{"formula": "C1 N1", "sg": "Pnnm, No. 58", "case": "Ni incorporated on the N sublattice, 1-in-24 replacement", "xc": "HSE06", "calculated largest energy gap near the Fermi level [eV]": 2.310, "calculated HOMO-LUMO gap [eV]": 2.310, "total magnetic moment per cell [μB]": 1, "max. atomic spin moment m_s [μB]": 0.288}
{"formula": "TlSnCl3 (thallium trichlorostannate)", "sg": "R3c, No. 161", "case": "Se incorporated on the Cl sublattice, 1-in-18 replacement", "xc": "HSE06", "calculated largest energy gap near the Fermi level [eV]": 1.417, "calculated HOMO-LUMO gap [eV]": 0.000}
{"formula": "orthorhombic MgSiN2", "sg": "Pna21", "case": "Co substituting for Si, 1 in 8", "xc": "HSE06", "calculated largest energy gap near the Fermi level [eV]": 2.482, "calculated HOMO-LUMO gap [eV]": 2.482, "total magnetic moment per cell [μB]": 5, "max. atomic spin moment m_s [μB]": 3.058, "measured": "undoped MgSiN2 (Pna21): band gap = 5.6 eV (X-ray emission and absorption)"}
{"formula": "zircon-type lanthanum orthovanadate", "case": "Sr incorporated on the vanadium sublattice, 1-in-6 replacement", "xc": "DD-PBE0", "remark": "doubtful", "calculated largest energy gap near the Fermi level [eV]": 1.854, "measured": "undoped LaVO4 (monoclinic monazite, P21/c): band gap = 3.5 eV (powder)"}
{"formula": "SrPO3F (strontium monofluorophosphate)", "sg": "P21/c, No. 14", "case": "S incorporated on the F sublattice, 1-in-4 replacement", "xc": "LDA", "calculated largest energy gap near the Fermi level [eV]": 4.185, "calculated HOMO-LUMO gap [eV]": 0.334}
{"formula": "anti-bixbyite trimagnesium dinitride", "xc": "HSE06", "calculated largest energy gap near the Fermi level [eV]": 2.759, "calculated HOMO-LUMO gap [eV]": 2.759, "measured": "band gap = 2.8 eV"}
{"formula": "eulytine (bismuth orthosilicate)", "case": "Te incorporated on the Bi sublattice, 1-in-8 replacement", "xc": "PBEsol", "calculated largest energy gap near the Fermi level [eV]": 3.223, "calculated HOMO-LUMO gap [eV]": 0.000, "measured": "undoped Bi4Si3O12 (I-43d): optical gap = 4.35 eV (single crystal, transmission cut-off wavelength)"}
{"formula": "orthorhombic beryllium silicon nitride", "case": "Nb incorporated on the Si sublattice, 1-in-8 replacement", "xc": "r²SCAN", "calculated largest energy gap near the Fermi level [eV]": 2.975, "calculated HOMO-LUMO gap [eV]": 0.666}
{"formula": "Ag3PS4 (silver orthothiophosphate)", "sg": "Pmn21, No. 31", "case": "Sb incorporated on the S sublattice (site 2 of 3), 1-in-16 replacement", "xc": "HSE06", "calculated largest energy gap near the Fermi level [eV]": 1.182, "calculated HOMO-LUMO gap [eV]": 0.000, "measured": "undoped Ag3PS4 (Pmn21): optical gap = 2.43 eV (at room temperature, by diffuse reflectance)"}
{"formula": "InTe (indium(II) telluride)", "sg": "I4/mcm, No. 140", "xc": "B3LYP", "calculated largest energy gap near the Fermi level [eV]": 0.423, "calculated HOMO-LUMO gap [eV]": 0.423, "measured": "band gap = 0.4 eV (tetragonal TlSe-type, 77 K, scanning tunnelling spectroscopy)"}
{"formula": "stannite-type Cu2HgSnSe4", "xc": "B3PW91", "calculated largest energy gap near the Fermi level [eV]": 0.497, "calculated HOMO-LUMO gap [eV]": 0.497, "measured": "band gap = 0.17 eV (tetragonal)"}
{"formula": "Ba2 Lu2 O5", "sg": "P4/mmm, No. 123", "case": "Zr incorporated on the Lu sublattice, 1-in-8 replacement", "xc": "AM05", "calculated largest energy gap near the Fermi level [eV]": 1.522, "calculated HOMO-LUMO gap [eV]": 0.000}